compound, space group, measured, theory, result
Ga5P2As3, R3m, "GaAs0.6P0.4 (alloy, F-43m): band gap = 1.91 eV (300 K)", PBEsol, theoretical smallest valence-to-conduction band gap at the same k-point 0.835 eV
tetragonal zircon BiVO4, I41/amd, -, r2SCAN, enthalpy of formation -2.15 eV per atom